{"formula": "Ba2NiSi3", "sg": "Pmm2", "xc": "r2SCAN+rVV10", "average volume per atom [Å³/atom]": 24.4}
{"formula": "Cd3Se2Te", "sg": "P3m1, trigonal", "xc": "Stillinger-Weber (force field)", "average volume per atom [Å³/atom]": 29.7}
{"formula": "Ta2BaAs2O11", "sg": "R-3m, rhombohedral", "xc": "LDA", "average volume per atom [Å³/atom]": 15.1}
{"formula": "Al3PtRu2", "sg": "Cmmm, orthorhombic", "case": "at 4.5 GPa", "xc": "HSE03", "average volume per atom [Å³/atom]": 13.1}
{"formula": "AlGa6P3Sb4", "sg": "R3m, rhombohedral", "xc": "PBEsol", "average volume per atom [Å³/atom]": 24.9}
{"formula": "AlTi3", "sg": "Pmmn, orthorhombic", "xc": "PET-OMat-S (machine-learned potential)", "average volume per atom [Å³/atom]": 16.8, "experimental value": "AlTi3 (P63/mmc): volume 16.72 Å³/atom (300 K, diffraction)"}
{"formula": "GaCu2Mg", "sg": "C2/m, monoclinic", "xc": "HSE06", "average volume per atom [Å³/atom]": 14.4}
{"formula": "Ca4O3", "sg": "P-43m", "xc": "PET-OMat-S+D3(BJ) (machine-learned potential)", "average volume per atom [Å³/atom]": 20.9}